Computed values

formula; space group; theory; remark; result; experimental value
2-MnP4; -; PBE+D3; -; m_spin(Mn) 0.00 μ_B; -
half-Heusler SnPtMn; -; LAK; -; total magnetic moment per atom 1.31 μB per atom; saturation moment per atom = 1.17 μB (C1b)
beta-Ge3N4; P63/m; r2SCAN+D3; -; formation energy from the elements -0.21 eV per atom; Ge3N4 (phase not stated): formation enthalpy = -63 kJ/mol
Yb2Ti2O7; Fd-3m; LDA; -; "rigidity modulus μ of the isotropic aggregate 106 GPa; polycrystalline Young's modulus E 270 GPa; aggregate Poisson's ratio 0.280; elastic constant C11 356 GPa; elastic constant C12 130 GPa; elastic constant C13 130 GPa"; -
orthorhombic BaBr2; Pnma; HSE06+D3; -; formation energy from the elements -2.54 eV per atom; formation enthalpy = -757.3 kJ/mol (298 K)
WLi2O4-I; -; MS2; -; volume 13.5 Å3/atom; volume = 13.61 Å³/atom (diffraction)
In2Au; Fm-3m; r2SCANh; -; "elastic constant C33 94.4 GPa; elastic constant C44 25.2 GPa; elastic constant C66 25.2 GPa"; -
ZrRb2F6; P-3m1; PBEsol; -; formation energy from the elements -3.41 eV per atom; -
NdPO4; P21/c; HSEsol; 4f levels left out; calculated band-gap energy 7.53 eV; -
CoCO3; R-3c; HSE06+D3; D3 may have made this false; "elastic constant C33 163 GPa; elastic constant C44 56.2 GPa; elastic constant C66 80.6 GPa"; -
Heusler Ni2MnSn; Fm-3m; B3LYP; -; formation energy from the elements -0.23 eV per atom; formation enthalpy = -119 kJ/mol (give or take 0.03, by high-temperature direct reaction calorimetry)
CuH; P63mc; HSE06; -; bulk modulus B0 103 GPa; bulk modulus = 72.5 GPa (298 K, DAC XRD compression)
YbCl2; Pbca; PBE+D3; -; "unit-cell parameter a 6.616 angstrom; lattice parameter b 12.897 angstrom; c-axis lattice parameter 6.889 angstrom"; a = 6.7, b = 13.18, c = 6.96 Å (diffraction, on the paper's own axes)
Cs2SO4; Pnma; PBEsol; -; "unit-cell parameter a 8.241 angstrom; lattice parameter b 6.202 angstrom; c-axis lattice parameter 10.878 angstrom"; a = 6.26 Å (oP28, on the paper's own axes)
Li2GeO3; Cmc21; MS2; -; calculated band-gap energy 4.09 eV; optical gap = 6.0 eV
dolerophanite (Cu2O5S); -; r2SCAN+rVV10; -; cohesive energy E_coh 4.32 eV per atom; -